DFT results

Compound	Symmetry	expt.	Method	Result
cubic Li2RhH6 (lithium rhodium hydride)	Fm-3m	-	DFT (r2SCAN)	net spin moment 0.0 μB per atom
TmTi3Bi4	Fmmm	-	DFT (PBEsol)	formation enthalpy -0.5 eV per atom
trigonal BaHgPb intermetallic	P3m1	-	DFT (r2SCAN)	B0 32 GPa
cubic TlZnBr3 (thallium zinc bromide)	Pm-3m	-	HSE06 with spin-orbit coupling	HSE06 direct–fundamental gap difference including SOC 0.67 eV; HSE06 band gap reduction due to spin-orbit coupling 0.15 eV
orthorhombic KCuH2 (potassium copper hydride)	Immm	-	DFT (r2SCAN)	net spin moment 0.0 μB per atom
orthorhombic SrAl2Se4 (strontium aluminum selenide)	Cccm	-	r2SCAN+rVV10	B0 37 GPa
monoclinic CdCuH4O4	P2_1	-	r2SCAN+D4	volume per atom 9 Å³ per atom
LuCuGe	P63mc	-	DFT (r2SCAN)	mass density 9.76 g cm⁻³; cohesive energy Ec 4.74 eV per atom; density of states at the Fermi energy 0.12 per eV per atom
Zn2AlF7	I4/mmm	-	DFT (r2SCAN)	volume per atom 21 Å³ per atom
cubic cesium hexabromoplatinate	Fm-3m	-	DFT (PBE)	mass density 4.62 g cm⁻³; formation energy with respect to competing phases -109 meV/atom; cohesive energy Ec 2.76 eV per atom
rhombohedral lutetium bromide	R-3	-	DD-r2SCANH with spin-orbit coupling	calculated bandgap 6.2 eV
ZnIn2Te4	I-4	-	r2SCAN+rVV10	net spin moment 0.0 μB per atom
tetragonal ScFe2Rh5 intermetallic	P4/mmm	-	DFT (PBE)	volume per atom 14 Å³ per atom
hexagonal Eu3Ga4Si2 (europium gallium silicide)	P-62m	-	DFT (r2SCAN)	mass density 6.43 g cm⁻³; formation energy with respect to competing phases -3 meV/atom; cohesive energy Ec 3.68 eV per atom; density of states at the Fermi energy 0.61 per eV per atom
orthorhombic MgOs3B4 (magnesium osmium boride)	Cmcm	-	DFT (PBE)	formation enthalpy -0.2 eV per atom
hexagonal CsMgP (cesium magnesium phosphide)	P6_3/mmc	-	DFT (PBE)	calculated smallest direct gap 0.87 eV
Li2AgF4	P21/c	-	DFT (r2SCAN)	formation enthalpy -2.3 eV per atom
tetragonal hafnium titanate	I-4m2	HfTiO4 (orthorhombic alpha-PbO2 type, disordered, Pbcn): formation enthalpy = -2034 kJ/mol (powder, 298 K, oxide-melt solution calorimetry with tabulated oxide enthalpies)	DFT (r2SCAN)	formation enthalpy -3.5 eV per atom
orthorhombic Cs2AgVS4 (cesium silver vanadium sulfide)	Fddd	-	DFT (r2SCAN)	formation enthalpy -1.2 eV per atom
tetragonal PrMg2Zn4 intermetallic	I4/mmm	-	PET-OMat, harmonic (on a structure that the potential relaxed and DFT didn't)	minimum optical mode frequency at Γ from a machine-learning force field (MLFF, imaginary modes negative) 71 cm⁻¹; highest Γ-point phonon frequency without LO-TO splitting (machine-learning potential) 361 cm⁻¹; MLIP-predicted frequency of the softest cell-doubling mode (negative for an unstable mode) -32 cm⁻¹; most negative phonon frequency (MLIP, 0 if no imaginary modes) -32 cm⁻¹; highest phonon wavenumber calculated with a machine-learning force field 361 cm⁻¹
tetragonal Ba2O7PdSi2	P-42_1m	-	DFT (r2SCAN)	net spin moment 0.0 μB per atom
monoclinic Gd2GeO6Zn	P2_1/c	-	DFT (r2SCAN)	net spin moment 0.0 μB per atom
cubic ZrTi3H4 (zirconium titanium hydride)	Fm-3m	-	DFT (r2SCAN)	calculated bandgap 0.0 eV
rhombohedral LaZrSe2 (lanthanum zirconium selenide)	R-3m	-	DFT (r2SCAN)	formation enthalpy -1.7 eV per atom
cubic RbSn intermetallic	P-43m	-	DFT (r2SCAN)	mass density 3.62 g cm⁻³; cohesive energy Ec 2.19 eV per atom
Co2Pd4Pt4Si	P4/mmm	-	DFT (r2SCAN)	volume per atom 15 Å³ per atom
monoclinic MgCo5Al4 intermetallic	C2/m	-	DFT (r2SCAN)	mass density 6.13 g cm⁻³; cohesive energy Ec 4.34 eV per atom; density of states at the Fermi energy 0.203 per eV per atom
triclinic GdI6Te	P1	-	DFT (r2SCAN)	mass density 4.65 g cm⁻³; formation energy with respect to competing phases 75 meV/atom; cohesive energy Ec 2.53 eV per atom
rhombohedral Cs3AuSe2 (cesium gold selenide)	R-3c	-	hybrid DFT (HSE06)	calculated bandgap 2.8 eV
monoclinic lanthanum manganite	P2_1/c	LaMnO3 (Pnma): volume = 12.24 Å³/atom (diffraction)	r2SCAN+U	volume per atom 12 Å³ per atom
orthorhombic Zr2In intermetallic	Cmmm	-	DFT (r2SCAN)	volume per atom 22 Å³ per atom
orthorhombic potassium calcium iodide	Cmcm	density = 3.81 g/cm³	DFT (r2SCAN)	mass density 3.75 g cm⁻³; formation energy with respect to competing phases -3 meV/atom; cohesive energy Ec 3.15 eV per atom